DFT results

With PET-OMAD-S (machine-learned potential), we obtain for Ga2NbSc (Pmm2, #25) (remark: without LO-TO splitting) a highest Γ-point phonon frequency of 270 cm⁻¹.
Calculations on ordered Zr0.25Ti0.75O2 (P2, #3) (-1.6% uniaxial strain parallel to [001]) with DFT (PBE) yield a calculated electronic band gap of 2.8 eV.
With PBE+U, we obtain for Na4Ti3V2O12 (P-3) a magnetic moment of 0.1 μ_B/atom.
Calculations on PdCo (P4/mmm, #123) with vdW-DF yield a magnetic moment of 1.1 μ_B/atom. In the lab, PdCo (Fm-3m) shows a saturation moment per atom of 1.16 μB (extrapolated to 0 K and infinite field, magnetic induction).
Calculations on a 2D sheet of SnTiSe2Te2 (cell parameters taken from HfSnSe2Te2) with DFT (PBEsol) yield a density of electronic states g(E) within roughly 0.2 eV on either side of the Fermi level of 0.334 states/eV per atom.
Calculations on ordered SnSi1.5Ge1.5C (R3m, #160) (ε_biax = +1.2% in the (0001) plane) with SevenNet-l3i5 (machine-learned potential) (remark: doubtful: it relaxed to a cell whose proportions differ from the given one's by over 8%) yield a volume per atom of 19 Å³ per atom.
With GFN1-xTB (tight binding), we obtain for zinc-blende InAs (F-43m) (+4.5% shear strain between [001] and [110]) (remark: without LO-TO splitting) a highest Γ-point phonon frequency of 229 cm⁻¹. When unstrained InAs (F-43m) is measured, the highest zone-centre phonon is 217 cm⁻¹ (at room temperature, by Raman scattering).
Calculations on VCu2KSe4 (Ama2, #40) (ε_biax = -3% in the (100) plane) with DFT (PBE) yield a lattice constant a of 7.926 angstrom, a unit-cell parameter b of 18.34 angstrom, a length of lattice vector c of 5.454 angstrom, a mass density of 4.466 g/cm^3, an average nearest-neighbor distance of 2.468 angstrom and a shortest center-to-vertex distance in the Se coordination polyhedron of 2.293 angstrom. Measurements on VCu2KSe4 (Ama2) find a = 7.58, b = 18.484, c = 5.565 Å (293 K, diffraction, on the paper's own axes).
With mBJ, we obtain for 6H-SiC (P63mc) (+0.8% biaxial strain in the (0001) plane) a hole effective mass (harmonic mean over directions) of 0.609 m_0. Experiment gives SiC (6H, P63mc) a hole mass of 1 m_e (p-type, Hall measurements).
With r2SCAN meta-GGA, we obtain for NbZrSrBaO6 (F-43m, #216) a density of electronic states g(E) within roughly 0.2 eV on either side of the Fermi level of 0.217 states/eV per atom.
Calculations on HgCsBr3 (Pm-3m, #221) with LAK yield a volume per atom of 37 Å³ per atom. In the lab, it shows a volume of 38.42 Å³/atom (diffraction).
Calculations on ordered GeS0.25Se0.75 (Pm, #6) (ε_biax = +3.6% in the (001) plane) with HSE06@PBE yield a calculated electronic band gap of 1.4 eV. Experimentally, GeS0.25Se0.75 (alloy, Pnma) has a band gap of 1.27 eV (nanostructure, diffuse reflectance).